orthorhombic CoN2Ti4Zn (#38), +2.4% biaxial strain in the (010) plane by DFT-r2SCAN -> volume 12.4 Å^3/atom
monoclinic Ba4In3Sb4Tl (#8) by DFT (LDA) -> computed band gap E_g 0.33 eV
rhombohedral AlAs2Ga3Sb2 (#160), -1% uniaxial strain along [1-100] by DFT-PBEsol -> a-axis length 4.152 Å, unit-cell edge length c 40.92 Å, density 5.098 g/cm³, mean NN distance 2.515 Å, shortest Ga–neighbor distance in the first coordination shell 2.459 Å, maximum first-shell Ga–neighbour separation r_max 2.650 Å
trirutile-type Bi2MgO6 by CAM-B3LYP -> computed smallest direct gap 4.007 eV [measured: band gap 1.8 eV (approximate, n-type conducting)]
orthorhombic NiRh2 (#71) by r2SCAN+rVV10 -> D(E) averaged from about 0.2 eV below to about 0.2 eV above E_F 1.611 states/eV per atom, Fermi-surface average of v_F 2.782 10⁵ m/s
Tl2ZrBr6 (R-3) by mTASK -> hole eff. mass (directional harmonic avg.) 1.764 m₀
monoclinic Au2CaYZn2 (#12) by DFT-PBEsol -> D(E) averaged from about 0.4 eV below to about 0.4 eV above E_F 0.615 states/eV per atom, highest zone-center phonon frequency of the computed cell 195.1 cm^-1
LiAgTa2S6 (R3) by DFT-PBEsol -> computed band gap E_g 0.60 eV
tetragonal Ag2In4Ti (#123) by r2SCAN+rVV10 -> D(E) averaged from about 0.2 eV below to about 0.2 eV above E_F 0.386 states/eV per atom
trigonal SnTe6Ti2 (#162) by r2SCAN+D3(BJ) -> frequency of the lowest Γ-point optical mode (negative values denote imaginary frequencies) 38.91 cm^-1
L21 Co2GeMn by DFT-HSE06 -> computed band gap E_g 0.00 eV [measured: band gap 0 eV (L21 Heusler, metallic, no gap)]
triclinic C2N2PbS2 (#2) by r2SCAN+rVV10 -> computed band gap E_g 3.10 eV
rhombohedral AlAs7Ga3In3 (#160) by DFT-r2SCAN -> density 5.203 g/cm³, mean NN distance 2.499 Å, a-axis length 4.141 Å, unit-cell edge length c 71.25 Å, average distance from the As site to its 4 nearest neighbors 2.540 Å
monoclinic AlGaO2S2Zn (#5), -2% biaxial strain in the (001) plane by DFT-HSE06 -> frequency of the lowest Γ-point optical mode (negative values denote imaginary frequencies) 107.1 cm^-1
tetragonal Cd3InPt4 (#139) by PET-OMAD-S (machine-learned potential) -> formation enthalpy -0.36 eV atom⁻¹
rhombohedral As4Te3 (#166) by PET-OMAD-S (machine-learned potential) -> frequency of the lowest Γ-point optical mode (negative values denote imaginary frequencies) 52.23 cm^-1